First-principles data

* NbSe5 (P-1): vdW-DF3-opt2 magnetization M 0.0 Bohr magnetons per atom
* ScNiAl2 (Cmcm): DFT (PBEsol) magnetization M 0.0 Bohr magnetons per atom
* LiCa3Zr3TaO12 (P2_1): DFT (r2SCAN) magnetization M 0.0 Bohr magnetons per atom
* M'-GdTaO4: DFT (r2SCAN) magnetization M 0.0 Bohr magnetons per atom; vs experiment: GdTaO4 (C2/c): saturation moment per atom 1.147 μB (powder, saturating magnetisation at 2 K and 9 T)
* LaAs2 (P2_1/c): r2SCAN+rVV10 magnetization M 0.0 Bohr magnetons per atom
* MnNi5 (C2/m): DFT (r2SCAN) magnetization M 1.2 Bohr magnetons per atom
* MgCrVO4 (Imma): r2SCAN+U magnetization M 0.1 Bohr magnetons per atom
* Ba4SiP4 (P-43n): r2SCAN+rVV10 magnetization M 0.0 Bohr magnetons per atom
* Hf3Rh4Si4 (Immm): DFT (r2SCAN) magnetization M 0.0 Bohr magnetons per atom
* CsLa2Ti2NbO10 (P4mm): DFT (r2SCAN) magnetization M 0.0 Bohr magnetons per atom
* CaGe3Se4 (Pm): HSEsol magnetization M 0.0 Bohr magnetons per atom
* perovskite LaPdO3: DFT (r2SCAN) magnetization M 0.0 Bohr magnetons per atom
* Pr2SbO2 (I4/mmm): DFT (PBEsol) (remark: 4f moments left out) magnetization M 0.0 Bohr magnetons per atom
* ScRu2 (P63/mmc): DFT (r2SCAN) magnetization M 0.0 Bohr magnetons per atom
* CaCe(AsO4)2 (I-4m2): r2SCAN+rVV10 magnetization M 0.0 Bohr magnetons per atom
* CaSc2O4 (Pnma): r2SCAN+rVV10 magnetization M 0.0 Bohr magnetons per atom
* VRh4Pt4 (I4/mmm): DFT (r2SCAN) magnetization M 0.0 Bohr magnetons per atom
* Y3AuO (Cmcm): r2SCAN+rVV10 magnetization M 0.0 Bohr magnetons per atom
* Zr6AlC4 (Cmcm): DFT (r2SCAN) (remark: the magnetic order is undecided) magnetization M 0.0 Bohr magnetons per atom
* double perovskite Sr2LaBiO6: DFT (r2SCAN) magnetization M 0.0 Bohr magnetons per atom
* Ag2BeSiTe4 (I-4): r2SCANh magnetization M 0.0 Bohr magnetons per atom
* Sr2Ag2ZrS5 (C2/m): DFT (r2SCAN) magnetization M 0.0 Bohr magnetons per atom
* AcNiZn2 (Cmcm): DFT (r2SCAN) magnetization M 0.0 Bohr magnetons per atom
* OsGa3 (P42/mnm): DFT (r2SCAN) magnetization M 0.0 Bohr magnetons per atom
* TlLaI (P4/nmm): HSE06+D3 magnetization M 0.0 Bohr magnetons per atom
* orthorhombic SiSe2: r2SCAN+rVV10 magnetization M 0.0 Bohr magnetons per atom
* La2PdGa3 (Pmc2_1): r2SCAN+rVV10 magnetization M 0.0 Bohr magnetons per atom
* Tl2MgF4 (I4/mmm): DFT (r2SCAN) magnetization M 0.0 Bohr magnetons per atom
* Na4FeO4 (P-1): r2SCAN+U magnetization M 0.0 Bohr magnetons per atom
* As16Te3 (R-3m): r2SCAN+rVV10 magnetization M 0.0 Bohr magnetons per atom
* CaIn2Bi (P4/nmm): r2SCAN+rVV10 magnetization M 0.0 Bohr magnetons per atom
* Ba6PdAu2 (Pnnm): DFT (r2SCAN) magnetization M 0.0 Bohr magnetons per atom